ordered Cs$_{0.5}$Rb$_{1.5}$GeCl$_3$Br [#38] by r²SCAN => atomic volume 33.4 Å3/atom
ScCuSnSe2Te [Cmcm] by r²SCAN => atomic volume 24.1 Å3/atom
ordered ZnGeTe$_{0.25}$Se$_{0.75}$ [#156] by HSE06 (remark: doubtful: this method may have relaxed the cell to another structure than the given one) => atomic volume 24.2 Å3/atom
zinc indium selenide [#111] by PET-OMat-S (machine-learned potential) => atomic volume 28.4 Å3/atom [measured: ZnIn2Se4 (I-4): volume 26.60 Å³/atom (diffraction)]
Sb$_6$STe$_8$ [#8] by HSE06+D3 => atomic volume 31.5 Å3/atom
FeCo2Ga [Fm-3m] by r²SCAN => atomic volume 11.4 Å3/atom [measured: volume 11.80 Å³/atom (diffraction)]
Y2Ir2O7 [Fd-3m] by PBEsol => atomic volume 11.7 Å3/atom
CsRbHgTe (cesium rubidium mercury telluride) [#93] by r²SCAN => atomic volume 42.9 Å3/atom
SmOF [R-3m] by PBEsol => atomic volume 13.9 Å3/atom
ordered NbTe$_{0.25}$S$_{1.75}$ [#156] by r2SCAN+D3(BJ) => atomic volume 20.4 Å3/atom
Ta3NbP4 [Imm2] by r²SCAN => atomic volume 15.8 Å3/atom
Mo2SSeTe2 [Cm] by r2SCAN+D3(BJ) => atomic volume 22.3 Å3/atom